Calculated properties

Formula & Symmetry & Method & Remark & Volume [Å³/atom] & experiment \\
\hline
ilmenite-type MnNiO$_{3}$ & R$\bar{3}$ & PET-OMat-S (machine-learned potential) & not the ground state & 9.9 & - \\
Li$_{2}$SnGeN$_{2}$O$_{2}$ & Pc & MACE-MPA-0 (machine-learned potential) & - & 12.5 & - \\
zincblende aluminum arsenide & - & PBE+D3(BJ) & - & 22.8 & volume 22.67 Å³/atom (diffraction) \\
Al$_{4}$GeO$_{8}$ & C2/m & MACE-MPA-0 (machine-learned potential) & - & 10.2 & - \\
Ge$_{5}$STe$_{4}$ & Cm & DFT (PBE) & - & 26.6 & - \\
ZrWC$_{2}$ & P$\bar{6}$m2 & MACE-MPA-0 (machine-learned potential) & - & 11.6 & - \\
AlGaH$_{6}$ & Imma & r2SCAN meta-GGA & - & 11.9 & - \\
CdMg3O4 & Amm2 & DFT (PBEsol) & - & 13.5 & - \\